First-principles data

We ran DFT-r2SCAN on Ba$_{2}$Y$_{2}$AsP in Imma (using the Ba$_{2}$Sc$_{2}$AsP cell parameters) and found that its density of states within about 0.4 eV of the Fermi level is 0.805 states/eV per atom.
We ran DFT-r2SCAN on Cu2B2STeSe2 in No. 5 and found that its density is 5.611 g/cm³, its mean distance to the nearest neighbour is 2.106 Å, its lattice constant a is 10.93 Å, its lattice constant b is 5.307 Å, its lattice constant c is 5.344 Å and its β of the conventional cell is 117.0 °.
When rock-salt yttrium nitride in Fm-3m is calculated with HISS, the volume is 14 Å³ per atom. In the lab, YN (Fm-3m) shows a volume of 14.65 Å³/atom (diffraction).
We ran DFT-PBEsol on Ba2P in I41/amd and found that its elastic constant C33 is 18.25 GPa, its elastic constant C44 is 8.09 GPa, its Drude plasma energy (mean over directions) is 2.137 eV, its Drude plasma energy (in the basal plane) is 2.271 eV, its Drude plasma energy (along c) is 1.842 eV and its resistivity times mean free path, ρλ (mean over directions) is 38.05 10⁻¹⁶ Ω m².
We ran DFT-PBEsol on Cs3RbNa2P2 in P3m1 and found that its volume is 36 Å³ per atom.
When Mg$_{3}$V$_{2}$O$_{8}$ (magnesium orthovanadate) in Cmce (uniaxial strain ∥ [001]: +2.4%) is calculated with DFT-r2SCAN, the longest distance from Mg to its first shell of neighbours is 2.135 Å.
When NiCoAl in Cmcm is calculated with PET-OMat-S (machine-learned potential), the shear modulus (Hill average) is 60.01 GPa, the Young's modulus (Hill average) is 160.7 GPa, the Poisson's ratio (Hill average) is 0.339, the longitudinal speed of sound in a polycrystal is 5.985 km/s, the transverse speed of sound in a polycrystal is 2.954 km/s and the elastic Debye temperature is 435.6 K.
We ran DFT-r2SCAN on Ti6GaAs2 in P-62m and found that its theoretical band gap is 0.0 eV.